Computed values

rev-vdW-DF2 predicts that CuSnO2 (copper tin oxide) (space group P4mm, no. 99) ((001) in-plane biaxial strain of -1.5%) has a lattice constant a of 3.792 Å, a lattice constant c of 4.429 Å, a density of 5.586 g/cm³, a mean distance to the nearest neighbour of 2.014 Å, a shortest distance from Cu to its first shell of neighbours of 1.934 Å and a longest distance from Cu to its first shell of neighbours of 1.934 Å.
PBE predicts that the La-Tl compound La3Tl (space group Pm-3m, no. 221) has a lattice constant a of 5.083 Å, a density of 7.854 g/cm³ and a mean distance to the nearest neighbour of 3.594 Å. As measured, La3Tl (Pm-3m) has a = 5.13 Å (diffraction).
PBE+D3(BJ) predicts that Sn4S7Se (space group Pm) has a lattice constant a of 6.385 Å, a lattice constant b of 3.689 Å, a lattice constant c of 11.69 Å, a density of 4.693 g/cm³, a mean distance to the nearest neighbour of 2.595 Å and a β of the conventional cell of 90.00 °.
PBE+D3(BJ) gives 1T-PtSe2 (space group P-3m1) a lattice constant a of 3.773 Å, a lattice constant c of 4.810 Å, a density of 9.886 g/cm³, a mean distance to the nearest neighbour of 2.526 Å, a shortest distance from Se to its first shell of neighbours of 2.526 Å and a longest distance from Se to its first shell of neighbours of 2.526 Å. Measurements on it find a = 3.728, c = 5.081 Å (1T) and a density of 9.53 g/cm³.
PBEsol gives CdSnSbBi (space group R3m) a lattice constant a of 4.692 Å, a lattice constant c of 22.43 Å, a density of 6.545 g/cm³, a mean distance to the nearest neighbour of 2.817 Å, a shortest distance from Cd to its first shell of neighbours of 2.741 Å and a longest distance from Cd to its first shell of neighbours of 3.010 Å.
PBEsol gives the Au-Cu-Sn compound AuCuSn2 (space group P-3m1, no. 164) ((0001) in-plane biaxial strain of -1.5%) a lattice constant a of 4.161 Å, a lattice constant c of 16.02 Å, a density of 10.33 g/cm³, a mean distance to the nearest neighbour of 2.655 Å, a shortest distance from Au to its first shell of neighbours of 2.649 Å and a longest distance from Au to its first shell of neighbours of 2.900 Å.
PBE predicts that Ge2CO6 (space group C222, no. 21) has a lattice constant a of 5.082 Å, a lattice constant b of 8.589 Å, a lattice constant c of 5.532 Å, a density of 3.484 g/cm³ and a mean distance to the nearest neighbour of 1.552 Å.
PBE predicts that GeSiO4 (space group P21/c) (+1% uniaxial strain along [100]) has a lattice constant a of 5.208 Å, a lattice constant b of 4.338 Å, a lattice constant c of 5.169 Å, a density of 5.159 g/cm³, a mean distance to the nearest neighbour of 1.795 Å and a shortest distance from O to its first shell of neighbours of 1.772 Å.
PBEsol gives VSn2 (space group P6422) (+1.2% uniaxial strain along [0001]) a lattice constant a of 5.198 Å, a lattice constant c of 7.372 Å, a density of 8.328 g/cm³, a mean distance to the nearest neighbour of 2.873 Å, a shortest distance from Sn to its first shell of neighbours of 2.873 Å and a longest distance from Sn to its first shell of neighbours of 3.051 Å.
PBEsol gives MgCd2Te3 (space group P3m1) a lattice constant a of 4.584 Å, a lattice constant c of 22.38 Å, a density of 5.153 g/cm³, a mean distance to the nearest neighbour of 2.800 Å, a shortest distance from Mg to its first shell of neighbours of 2.789 Å and a longest distance from Mg to its first shell of neighbours of 2.790 Å.
r²SCAN gives MgZnSSe (space group P3m1) a lattice constant a of 3.998 Å, a lattice constant c of 13.12 Å, a density of 3.671 g/cm³, a mean distance to the nearest neighbour of 2.407 Å, a shortest distance from Zn to its first shell of neighbours of 2.333 Å and a longest distance from Zn to its first shell of neighbours of 2.457 Å.
PBEsol gives ceria (CeO2) a lattice constant a of 5.398 Å, a density of 7.269 g/cm³ and a mean distance to the nearest neighbour of 2.337 Å. As measured, CeO2 (Fm-3m) has a = 5.41 Å (fluorite, X-ray diffraction) and a density of 7.3 g/cm³ (cubic).
rev-vdW-DF2 predicts that WMo3Se6Te2 (space group P3m1) (-1% uniaxial strain along [1-100]) has a lattice constant a of 3.335 Å, a lattice constant c of 26.65 Å, a density of 7.719 g/cm³, a mean distance to the nearest neighbour of 2.569 Å, a shortest distance from Se to its first shell of neighbours of 2.534 Å and a longest distance from Se to its first shell of neighbours of 2.558 Å.
PBE predicts that Mo2N (space group I41/amd) (+2% biaxial strain in the (110) plane) has a lattice constant a of 4.261 Å, a lattice constant c of 8.176 Å, a density of 9.217 g/cm³, a mean distance to the nearest neighbour of 2.113 Å, a shortest distance from Mo to its first shell of neighbours of 2.113 Å and a longest distance from Mo to its first shell of neighbours of 2.132 Å. As measured, unstrained Mo2N (tetragonal, I41/amd) has a = 4.21, c = 8.06 Å. As measured, unstrained Mo2N (β, tetragonal, I41/amd) has a density of 9.3 g/cm³.
PBEsol gives the Fe-Pt-Pd-Ni compound FePtPdNi (space group Pmmm, no. 47) ((100) in-plane biaxial strain of +1.2%) a lattice constant a of 3.561 Å, a lattice constant b of 3.834 Å, a lattice constant c of 3.854 Å, a density of 13.13 g/cm³, a mean distance to the nearest neighbour of 2.616 Å and a shortest distance from Pd to its first shell of neighbours of 2.616 Å.
LDA predicts that TiSnS4 (titanium tin sulfide) (space group I-4, no. 82) (ε_[001] = -1.5%, uniaxial) has a lattice constant a of 5.317 Å, a lattice constant c of 10.03 Å, a density of 3.452 g/cm³, a mean distance to the nearest neighbour of 2.271 Å, a shortest distance from S to its first shell of neighbours of 2.245 Å and a longest distance from S to its first shell of neighbours of 2.402 Å.